Calculated properties

hybrid DFT (HSE06) gives Mo1 N1 Ta1 in P4/nmm an electronic DOS in a window of about ±0.2 eV centered on the Fermi energy of 0.215 states/eV per atom. PET-MAD-S 1.6 (machine-learned potential) gives Ga1 In3 P4 in Pmm2 an atomic volume of 24 Å3/atom. DFT (r2SCAN) gives Pt1 Ru2 in C2/c an electronic DOS in a window of about ±0.2 eV centered on the Fermi energy of 1.009 states/eV per atom. hybrid DFT (HSE06) gives TaMo4 in I4/m (+2.4% biaxial strain in the (001) plane) a lowest q = 0 optical phonon frequency ν_opt (minus sign if imaginary) of 148.3 cm⁻¹. hybrid DFT (HSE06) gives Br2 Cl2 Cs2 Zn1 in I4/mmm an atomic volume of 34 Å3/atom. hybrid DFT (HSE06) gives Ti3RhZn2 in P4mm a formation energy per atom of -0.4 eV per atom. PET-MAD-S 1.6 (machine-learned potential) predicts that B19 MoRh (+4.5% shear strain between [100] and [001]) has a lowest q = 0 optical phonon frequency ν_opt (minus sign if imaginary) of 122.9 cm⁻¹. DFT (LDA) predicts that Cu1 La2 in R-3m has an electronic DOS in a window of about ±0.2 eV centered on the Fermi energy of 1.431 states/eV per atom and a mean Fermi velocity ⟨vF⟩ of 2.970 10⁵ m/s. PET-MAD-S 1.6 (machine-learned potential) gives Ge3 Pb1 in R3m (on the lattice of SnGe3) (remark: without LO-TO splitting) a highest phonon wavenumber at q = 0 (without LO–TO splitting) of 281 cm⁻¹. DFT (r2SCAN) predicts that Al2 As3 Bi3 In4 in P3m1 has a crystallographic density Dx of 6.059 g/cm3, an average nearest-neighbor distance of 2.691 Å, a unit cell dimension a of 4.416 Å, a length of lattice vector c of 22.15 Å and an average Bi-site bond length (4 nearest neighbors) of 2.820 Å. DFT-PBEsol predicts that B1 Ga1 Li2 Te4 in I-4 has a CBM effective mass of 0.50 m0. vdW-DF-C09 predicts that 2H-gallium(III) antimonide has a formation energy per atom of -0.1 eV per atom. In the lab, GaSb (F-43m) shows a formation enthalpy of -41.9 kJ/mol. hybrid DFT (HSE06) predicts that Ga1 Rh2 Ta1 in I4/mmm has an atomic volume of 15 Å3/atom. DFT (r2SCAN) gives B4 Sc1 V1 in P6/mmm an atomic volume of 9 Å3/atom. hybrid DFT (HSE06) gives B2 Ba1 Ga2 O7 in R32 a theoretical band gap of 5.7 eV. HSE12 gives As2 La2 Ni1 in I4/mmm (remark: without LO-TO splitting) a highest phonon wavenumber at q = 0 (without LO–TO splitting) of 315 cm⁻¹.